Calculated properties

crystal; space group; case; functional; volume per atom [Å³ per atom]; measured
CoFe; Cm; +1.6% uniaxial deformation along [100]; DFT-PBEsol; 11.0; unstrained CoFe (Pm-3m): volume = 11.66 Å³/atom (diffraction)
GdEu2Ni7B2; P63/mmc; -; PBE+U; 14.0; -
Pb3HfTi2O9; Cmmm; -; DFT-r2SCAN; 12.9; -
ordered Sn0.75Ge0.25O; Cm; -; rev-vdW-DF2; 17.2; -